First-principles data

[r²SCAN+rVV10] C2HN3 (P63/mcm): formation enthalpy = -0.02 eV atom⁻¹
[r2SCAN] V₄CAs₃ (P6₃/mmc), spin-orbit: if heavy: ω_log = 30.0 meV, r2SCAN λ⟨ω²⟩ with spin-orbit correction where applied = 417 meV²
[Boltzmann equation in r²SCAN, with Mg's mass set to 58.7] MgGa12O19 (R-3), temperature: 300, mass of: Mg, mass: 58.7: coherence fraction κ_C/(κ_P + κ_C) at 300 K from r2SCAN BTE calculations with one element's mass modified = 9.12 %, four-phonon contribution to the total scattering rate of heat-carrying phonons at 300 K with one element's mass modified (BTE, r2SCAN) = 14.1 %, mean free path Λ_50 at which the normalized cumulative κ_lat reaches 0.5 (r²SCAN BTE, one element's mass modified, T = 300 K) = 79.8 nm, κ_L along a at 300 K (BTE, r2SCAN, one element's mass modified) = 7.15 W/m·K, r2SCAN lattice thermal conductivity κ_lat in the b direction at 300 K from the Boltzmann transport equation with one element's mass altered = 7.15 W/m·K, c-axis lattice thermal conductivity at 300 K from the Boltzmann transport equation in r2SCAN with the atomic mass of one element altered = 7.80 W/m·K
[PBE0] LaZrTaO₆ (P312): net spin moment = 0.00 μB/atom
[r2SCAN] Zr(CN₂)₂ (Pbcn): clamped-ion permittivity ε_∞ computed with the r2SCAN functional = 4.76
[r²SCAN+U] Sr₈Mn₇O₂₂ (Cmce): bulk modulus K = 100 GPa
[r2SCAN] Sc₃O₂N (P3̄m1): r2SCAN logarithmically averaged phonon energy ħω_log = 33.8 meV, intrinsic London penetration depth calculated with r²SCAN = 39 nm, intrinsic coherence length ξ_0 from r²SCAN = 112 nm, superconducting gap variation over the Fermi surface (r2SCAN) = 52 %, r2SCAN product λ⟨ω²⟩ of EPC constant and mean square phonon frequency = 874 meV², pair-breaking current density in the absence of defects = 61 MA/cm²
[HSEsol] Na₂PdH₆ (Fm3̄m): formation enthalpy = -0.27 eV atom⁻¹
[r2SCAN] LiCaAg2SnBi (P-4m2): calculated bandgap energy = 0.00 eV
[r2SCAN] Sc4TaN5 (I4/m), (310) surface: E_surf = 1.49 J m⁻²
[r²SCAN+DMFT at 600 K with a fixed double counting] BaMn₂Ge₂ (I4/mmm), double counting: fixed, bands: r2scan, kelvin: 600, wavelength: 5000: calculated paramagnetic-state gap in the dynamical mean-field theory calculation of optical properties = 0.0 eV, DMFT-calculated reflectivity R at λ = 5000 nm = 72 %, DMFT absorption coefficient at 5000 nm = 15.2 per μm, DMFT optical spectral weight below 0.5 eV relative to band theory = 67 %, DMFT solar absorptance of a flat surface = 51 %, visible light transmittance of a 10 nm metal film (DMFT) = 33 %
[r²SCAN+rVV10] MgIn₂N₂ (R3̄m), temperature: 300, grain: 20: r2SCAN-BTE phonon thermal conductivity at 300 K, maximised over all directions = 11.17 W/m·K, average LTC at 300 K excluding isotope scattering, from r2SCAN Boltzmann transport calculations = 11.00 W/m·K, proportion of heat-carrying phonon scattering due to four-phonon interactions in an r2SCAN BTE calculation at 300 K = 6.0 %, Λ at κ_cum/κ_L = 0.5 (r2SCAN phonon BTE, 300 K) = 39.4 nm, BTE-calculated LTC along the a axis at 300 K using r2SCAN = 11.17 W/m·K, lattice thermal conductivity along the b axis at 300 K (BTE, r2SCAN) = 11.17 W/m·K
[HSE06] spinel CuIn₅S₈: calculated bandgap energy = 1.08 eV; vs observed: CuIn5S8 (alloy, Fd-3m): band gap 1.3 eV (optical absorption)
[AMSET without the carriers' screening of phonons (r²SCAN's bands fitted to HSE06's, with spin-orbit coupling)] Cu₂MgIn₂S₅ (Cm): AMSET electron drift mobility at T = 600 K = 121 cm²/Vs, AMSET-calculated power factor (PF) at 600 K, maximised over electron concentration = 5.4 μW/(cm K²), S (AMSET, n_e = 10¹⁹ cm⁻³, T = 600 K) = -189 μV K⁻¹, ZT at optimal n-type doping (T = 600 K, assumed κ_L) = 0.26, μ_e (AMSET, 600 K, second-best axis) = 126 cm²/Vs, 1/τ_POP (electrons, pure crystal, 600 K) = 63.8 per ps
[r²SCAN, harmonic] SrCa₃Al₃Si₅ (P3m1): r2SCAN-calculated lowest optical vibrational frequency at Γ (minus sign for imaginary modes) = 68 cm^-1, ω_max(Γ) (r2SCAN, no LO-TO splitting) = 463 cm^-1, lowest phonon frequency at cell-doubling wave vectors from r2SCAN (negative values denote imaginary modes) = 35 cm^-1, r2SCAN most negative phonon frequency (0 if no imaginary modes) = 0 cm^-1, highest phonon frequency calculated with r2SCAN = 463 cm^-1, r²SCAN mean phonon frequency = 214 cm^-1
[DD-r²SCANH] calcite-type ScBO₃ (R3̄c): DD-r²SCANH direct–fundamental gap difference E_g,dir − E_g = 0.00 eV